r2SCAN gives Ti2O3 [Immm] a lattice parameter a of 2.962 Å, a lattice constant b of 3.943 Å, a unit-cell parameter c of 9.000 Å, a calculated density of 4.542 g/cm3 and a mean nearest-neighbour distance of 1.996 Å. When Ti2O3 (hexagonal, R-3c) is measured, the density is 4.6 g/cm³ (theoretical density).
r2SCAN predicts that BaCrF6 [R-3m] (+0.5% biaxial strain in the (0001) plane) has a lattice parameter a of 7.391 Å, a unit-cell parameter c of 7.086 Å, a calculated density of 4.508 g/cm3, a mean nearest-neighbour distance of 1.948 Å, a smallest first-neighbour distance of chromium of 1.827 Å and a maximum distance from Cr to its first-shell neighbors of 1.827 Å. In experiments on unstrained BaCrF6 (R-3m), a = 7.328, c = 7.137 Å (diffraction).